Computed values

1. Ca2YO3 (Immm): r2SCAN meta-GGA E_f -3.1 eV/atom
2. omega-WB2: DFT (PBEsol) E_f -0.4 eV/atom
3. RbCdCl3 (#62): r²SCAN+rVV10 E_f -1.8 eV/atom; vs measured: formation enthalpy = -856.3 kJ/mol (by solution calorimetry)
4. HgTeSe2 (#12): r²SCAN+rVV10 E_f -0.1 eV/atom
5. Tb3NiSi2 (Pnma): r2SCAN meta-GGA E_f -0.8 eV/atom
6. Mg2Ge2As3P (#5): r2SCAN meta-GGA E_f -0.4 eV/atom
7. TlYTe4 (#125): r2SCAN meta-GGA E_f -0.8 eV/atom
8. Ti2Co3Pt3 (Pmmm): r2SCAN meta-GGA E_f -0.6 eV/atom
9. RbGdPdO3 (#12): r2SCAN meta-GGA E_f -2.2 eV/atom
10. Ba8Sr7Bi8In8IrO48 (P1): DFT (PBEsol) E_f -1.9 eV/atom
11. Al35SiAs36 (P-3m1): r2SCAN meta-GGA E_f -0.3 eV/atom
12. 1T-HfS2 (#164): r²SCAN+rVV10 E_f -1.8 eV/atom
13. 4H-SnS2: HSE06+D3 E_f -0.5 eV/atom; vs measured: SnS2 (P-3m1): formation enthalpy = -167.4 kJ/mol (298 K)
14. Ag4Ir3W(SO4)8 (#2): r²SCANh E_f -1.2 eV/atom
15. Ti7VN8 (#225): DFT (PBEsol) E_f -1.8 eV/atom
16. Ag2CdSnSeS3 (Cm): r²SCAN+rVV10 E_f -0.4 eV/atom